## InScAl2O6 (space group P21/c), (001) surface, 7.7 Å film
DFT-PBE results
electron affinity: 4.59 eV

## Li₂TaNbO₆ (space group Amm2), V_O× (next to 1 Nb), 30-atom supercell, referenced to the pure elements
SevenNet-l3i5 (machine-learned potential) results
E_form: 4.81 eV

## Y₂TaNbO₈ (space group C2), Ca_Y (site 1 of 2), site fraction 1/4
DFT-r2SCAN results
total magnetization of the cell: 0.945 μ_B
largest atomic spin magnetic moment: 0.096 μ_B

## Ag2CuAl2 (space group Immm), (001) surface, 20.4 Å film
DFT-PBE results
avg. NN distance rNN: 2.668 Å
film thickness t from the outermost nuclear positions: 18.83 Å
smallest interatomic separation: 2.617 Å

## ilmenite-type ZnGeO₃
DFT-PBEsol results
theoretical largest gap near EF: 2.369 eV
theoretical energy of the lowest unoccupied state relative to the highest occupied state: 2.369 eV

## TiMoS₂Te₂ (space group P-6m2), P_Te, site fraction 1/8
PBE+D3(BJ) results
cell parameter a: 3.370 Å
cell parameter along the c axis: 12.43 Å
mean dopant–neighbour distance over the 3 closest atoms: 2.380 Å
change in cell volume per atom: -1.664 %

## (010)-oriented TiSiO₄ surface (space group Cmmm), 9.4 Å thick layer
DFT-PBE results
remark: doubtful: it includes the strain energy of another functional's geometry
γ_surf: 1.07 J/m2

## ordered In₀.₅Ga₁.₅O₃ (space group R3)
PBE0@PBE results
theoretical VBM–CBM gap: 4.13 eV
experiment: In0.5Ga1.5O3 (alloy): band gap 4.55 eV (PLD film)

## (11-20)-oriented ordered PbS₀.₇₅Se₀.₂₅ surface (space group R-3m), 10.7 Å thick layer
DFT-HSE06 results
theoretical VBM–CBM gap: 0.71 eV

## Ge₆SiC₃ (space group Cm)
DFT-PBE results
theoretical VBM–CBM gap: 0.00 eV

## Ag₂S (space group Pn-3m)
SevenNet-l3i5+D3(BJ) (machine-learned potential) results
highest zone-center phonon frequency of the computed cell: 371.8 cm-1

## KLaZr2O6 (space group I-42m)
MACE-MPA-0 (machine-learned potential) results
ΔHf: -3.29 eV atom⁻¹

## (001)-oriented orthorhombic Mo₂C surface, 7.8 Å thick layer
DFT-PBE results
density of states N(E) averaged over approximately EF ± 0.2 eV: 0.786 states/eV per atom

## Hf₂CN (space group R-3m), V_C×, 28-atom supercell, referenced to the pure elements
DFT-PBE results
remark: doubtful: it includes the strain energy of another functional's geometry
E_form: 2.23 eV

## Ta (space group Im-3m)
DFT-PBE results
cell volume per atom: 18.3 Å^3/atom
experiment: volume 18.06 Å³/atom (diffraction)

## Ge₃N₄ (space group I-43d), V_Ge×, 28-atom supercell
DFT-PBEsol results
total magnetization of the cell: 4 μ_B

## Ga2TeSe (space group P63mc), sheet, 2 layers
r²SCAN+D3(BJ) results
remark: doubtful
average electron effective mass: 0.16 m₀

## InGaAs2 (space group C2), (100) surface, 8.4 Å film
DFT-PBEsol results
theoretical VBM–CBM gap: 1.03 eV
experiment: Ga0.5In0.5As (alloy, F-43m): band gap 0.72 eV (polycrystal, 300 K, direct, n = 5e16 to 2.5e18 cm-3, photoconductivity)

## (110)-oriented CsCl-type RuSi surface, 8.2 Å thick layer
DFT-PBE results
remark: doubtful: it includes the strain energy of another functional's geometry
γ_surf: 1.55 J/m2

## HfWO4 (space group Cmmm), (100) surface, 6.8 Å film
DFT-PBEsol results
density of states N(E) averaged over approximately EF ± 0.2 eV: 0.311 states/eV per atom

## KO3Cl (space group Pnma), (100) surface, 6.9 Å film
PET-MAD-S 1.6 (machine-learned potential) results
γ_surf: 0.12 J/m2

## (11-20)-oriented GeC surface (space group R-3m), 9.8 Å thick layer
DFT (LDA) results
WF: 4.78 eV

## (110)-oriented Zr₄TaC₅ surface (space group I4/mmm), 6.9 Å thick layer
DFT-PBEsol results
WF: 3.75 eV

## (010)-oriented Ta₂NbN₃ surface (space group Ima2), 8.9 Å thick layer
DFT (LDA) results
avg. NN distance rNN: 2.018 Å
film thickness t from the outermost nuclear positions: 7.929 Å
smallest interatomic separation: 1.958 Å